Calculated properties

We ran PET-OMat-S (machine-learned potential) on trigonal CNbTa (P3m1, no. 156) (P3m1 site ordering, fraction of unlike pairs = 50%) and found that its volume per atom is 14 Å³/atom.
When tetragonal CdGeTe4Tl2 (I-42m, no. 121) (+1% axial strain in the [001] direction) is calculated with DFT-PBE, the volume per atom is 34 Å³/atom. When unstrained CdGeTe4Tl2 (I-42m) is measured, the volume is 31.08 Å³/atom (175 K, diffraction).
When orthorhombic AuPd (Imm2, no. 44) is calculated with DFT-PBE, the E_form is -0.1 eV atom⁻¹.
We ran DFT (r2SCAN) on orthorhombic GePt3Si (Cmcm, no. 63) (biaxial ε_∥ = -3%, (001) plane) (remark: doubtful) and found that its N(E) within ~0.2 eV of E_F is 0.295 states/eV per atom and its elastic strain energy is 17.52 meV/atom.
When orthorhombic O4VW (Pmn21, no. 31) is calculated with DFT-PBE, the magnetization M is 0.3 μB/atom.
When trigonal K4O6SbTa (P3, no. 143) (-1.5% axial strain in the [0001] direction) is calculated with SevenNet-l3i5+D3(BJ) (machine-learned potential), the elastic strain energy is 1.479 meV/atom and the σ_uniaxial (tensile > 0) is -1.898 GPa.
When a 2D form of GeSb2Te4 (+3% in-plane biaxial strain) is calculated with DFT-PBE (remark: doubtful), the EA is 4.7 eV.
When a 2D form of MoNbS4 is calculated with DFT-PBE, the lattice parameter a is 3.277 Å, the length of lattice vector b is 5.680 Å, the mean nearest-neighbour distance is 2.431 Å, the vertical height h between the lowest and highest atoms is 3.126 Å, the minimum distance from Nb to its nearest neighbors is 2.456 Å and the longest Nb–neighbour distance in the first coordination sphere is 2.478 Å.
We ran DFT-PBEsol on trigonal Al5GaP6 (P31m, no. 157) (biaxial ε_∥ = -0.8%, (0001) plane) and found that its volume per atom is 20 Å³/atom.
When cubic Ge2O7Sc2 (Fd-3m, no. 227) (biaxial ε_∥ = -1.6%, (111) plane) is calculated with DFT-PBEsol, the lattice parameter a is 9.562 Å, the volumetric mass density is 5.278 g/cm^3, the mean nearest-neighbour distance is 1.921 Å, the minimum distance from Ge to its nearest neighbors is 1.859 Å, the longest Ge–neighbour distance in the first coordination sphere is 1.900 Å and the strain perpendicular to the (111) plane is 1.321 %.
When tetragonal CaSi2 (I41/amd, no. 141) is calculated with PET-MAD-S 1.6 (machine-learned potential), the volume per atom is 20 Å³/atom. Measurements on CaSi2 (P-3m1) find a volume of 22.25 Å³/atom (diffraction).
When cubic AlP is calculated with PET-OMAD-S (machine-learned potential) (remark: without LO-TO splitting), the top zone-centre optical mode is 431 cm-1. Experiment gives it a zone-centre TO phonon of 54.6 meV (300 K).
We ran optB88-vdW on tetragonal GaMg2P4V (I-4, no. 82) and found that its E_form is -0.4 eV atom⁻¹.
When tetragonal N2TaTi (P4/mmm, no. 123) (biaxial ε_∥ = +0.8%, (001) plane) is calculated with revPBE (remark: without LO-TO splitting), the top zone-centre optical mode is 513 cm-1.
When tetragonal CuGaO2 (I4mm, no. 107) is calculated with PBE+D3(BJ), the N(E) within ~0.2 eV of E_F is 0.498 states/eV per atom and the average electron speed at the Fermi level is 3.548 10⁵ m/s.
When monoclinic GeHfSi3Ti3 (Pm, no. 6) is calculated with DFT (r2SCAN), the N(E) within ~0.2 eV of E_F is 0.275 states/eV per atom.